First-principles data

DFT-PBEsol gives ordered Mg0.2Cd0.6Hg0.2Se (space group R3m) (remark: doubtful: two programs disagree under PBEsol) a lattice thermal conductivity along the c axis at 300 K of 1.127 W/(m K).
rev-vdW-DF2 gives HfSeS (space group P3m1) (m/n superlattice, m = 1, n = 1) (remark: doubtful: two programs disagree under rev-vdW-DF2) a lattice thermal conductivity along the c axis at 300 K of 2.787 W/(m K).
DFT-PBEsol predicts that Ti2Ge3C5 (space group R3m) (remark: doubtful) has a lattice thermal conductivity along the c axis at 300 K of 35.88 W/(m K).
DFT-r2SCAN gives BeZnSe2 (space group I-42d) (remark: doubtful: two programs disagree under PBEsol) a lattice thermal conductivity along the c axis at 300 K of 16.89 W/(m K).
DFT-r2SCAN gives CsMgP (space group P4/nmm) (remark: doubtful: two programs disagree under PBEsol) a lattice thermal conductivity along the c axis at 300 K of 1.055 W/(m K).
DFT-PBEsol gives GeSi2 (space group I4_1/amd) (uniaxially strained by +2% along [100]) (remark: doubtful: two programs disagree under PBEsol) a lattice thermal conductivity along the c axis at 300 K of 39.09 W/(m K).
DFT-r2SCAN gives anatase titanium(IV) oxide (space group I4_1/amd) (uniaxially strained by -0.8% along [001]) (remark: doubtful) a lattice thermal conductivity along the c axis at 300 K of 7.244 W/(m K). Experiment gives TiO2 (I41/amd) a thermal conductivity of 4.3 W/(m K) (film, 345 nm, along c, 295 K, time-domain thermoreflectance).
DFT-PBEsol predicts that InGaN2 (space group P-4m2) (remark: doubtful: two programs disagree under PBEsol) has a lattice thermal conductivity along the c axis at 300 K of 74.31 W/(m K).
DFT-PBEsol gives ordered Mg0.25Hg0.25Zn0.5Se (space group P3m1) (remark: doubtful) a lattice thermal conductivity along the c axis at 300 K of 1.149 W/(m K).
DFT-r2SCAN gives ordered HgSn0.5Si0.5As2 (space group I-4) (remark: doubtful) a lattice thermal conductivity along the c axis at 300 K of 0.864 W/(m K).
DFT-PBEsol predicts that Al3P2As (space group I-4m2) (remark: doubtful) has a lattice thermal conductivity along the c axis at 300 K of 30.36 W/(m K).
DFT-PBEsol predicts that ordered Sn0.2Si0.8C (space group P3m1) (remark: doubtful) has a lattice thermal conductivity along the c axis at 300 K of 53.58 W/(m K).
rVV10 gives 1T-stannic sulfide (remark: doubtful: two programs disagree under rVV10) a lattice thermal conductivity along the c axis at 300 K of 2.167 W/(m K). Measurements on SnS2 (P-3m1) find a thermal conductivity of 3.45 W/(m K) (nanostructure, 16 nm, in the basal plane, 295 K, microfabricated thermoelectric measurement platform).
r2SCAN+D3(BJ) predicts that magnesium metasilicate ilmenite (remark: doubtful: two programs disagree under rev-vdW-DF2) has a lattice thermal conductivity along the c axis at 300 K of 23.48 W/(m K). In experiments on MgSiO3 (enstatite, Pbca), the thermal conductivity is 4.34 W/(m K) (293 K).
DFT-r2SCAN predicts that Cu2HgSiSe4 (space group I-42m) (remark: doubtful) has a lattice thermal conductivity along the c axis at 300 K of 1.252 W/(m K).
DFT-r2SCAN predicts that ordered Cd0.5Zn0.5Ga2O4 (space group R3m) (remark: doubtful) has a lattice thermal conductivity along the c axis at 300 K of 5.480 W/(m K).
DFT-r2SCAN gives Ga3B2As4Sb (space group R3m) (remark: doubtful) a lattice thermal conductivity along the c axis at 300 K of 19.49 W/(m K).
DFT-r2SCAN gives magnesium carbodiimide (space group P6_3/mmc) ([1-100]–[11-20] shear strain: +2.25%) (remark: doubtful) a lattice thermal conductivity along the c axis at 300 K of 20.12 W/(m K).
r2SCAN+rVV10 predicts that BN (space group P-6m2) (at 3 GPa) (remark: doubtful) has a lattice thermal conductivity along the c axis at 300 K of 15.25 W/(m K). In experiments on BN (hexagonal, P63/mmc) at ambient pressure, the thermal conductivity is 3 W/(m K) (along c, approximate value).
PET-OMAD-S (machine-learned potential) gives ordered Cd0.2Hg0.2Zn0.6Se (space group R3m) (remark: doubtful: the k-mesh, or the interpolation on it, may be too coarse) a lattice thermal conductivity along the c axis at 300 K of 0.599 W/(m K).
DFT-PBEsol gives Mg2NF (space group I4_1/amd) (remark: doubtful) a lattice thermal conductivity along the c axis at 300 K of 11.51 W/(m K).
DFT-r2SCAN predicts that ordered Hg0.25Zn0.75S (space group P3m1) (remark: doubtful: two programs disagree under PBEsol) has a lattice thermal conductivity along the c axis at 300 K of 1.635 W/(m K) and a mean lattice thermal conductivity at 300 K with a single isotope of each element of 3.471 W/(m K).
DFT-r2SCAN predicts that AgAl3Bi2Te2 (space group P-4m2) (remark: doubtful: two programs disagree under PBEsol) has a lattice thermal conductivity along the c axis at 300 K of 2.049 W/(m K).
DFT-r2SCAN predicts that zinc orthosilicate (space group I-42m) (under 12 GPa pressure) (remark: doubtful: two programs disagree under PBEsol) has a lattice thermal conductivity along the c axis at 300 K of 14.24 W/(m K).
rev-vdW-DF2 gives epsilon-InSe (space group P-6m2) (remark: doubtful: two programs disagree under rev-vdW-DF2) a lattice thermal conductivity along the c axis at 300 K of 1.266 W/(m K). As measured, InSe (R3m) has a thermal conductivity of 0.76 W/(m K) (along c, 295 K, time-domain thermoreflectance).
DFT-PBEsol gives Mg2NBr (space group R-3m) (remark: doubtful: two programs disagree under PBEsol) a lattice thermal conductivity along the c axis at 300 K of 4.149 W/(m K).
DFT-PBEsol gives Cd3Hg3S2Se4 (space group P3m1) (remark: doubtful) a lattice thermal conductivity along the c axis at 300 K of 0.730 W/(m K).
DFT-PBEsol gives ordered Mg0.25Cd0.5Hg0.25S (space group P3m1) (remark: doubtful: two programs disagree under PBEsol) a lattice thermal conductivity along the c axis at 300 K of 2.035 W/(m K).
DFT-r2SCAN predicts that CdZn7Te8 (space group P3m1) (remark: doubtful) has a lattice thermal conductivity along the c axis at 300 K of 5.989 W/(m K).
DFT-r2SCAN gives Li2BaSe2 (space group P-3m1) (remark: doubtful: two programs disagree under PBEsol) a lattice thermal conductivity along the c axis at 300 K of 4.606 W/(m K).
DFT-r2SCAN predicts that ordered Ga0.5Al1.5BP3 (space group P3m1) (remark: doubtful) has a lattice thermal conductivity along the c axis at 300 K of 15.33 W/(m K).
DFT-r2SCAN gives LiBeP (space group P63/mmc) (remark: doubtful) a lattice thermal conductivity along the c axis at 300 K of 1.964 W/(m K).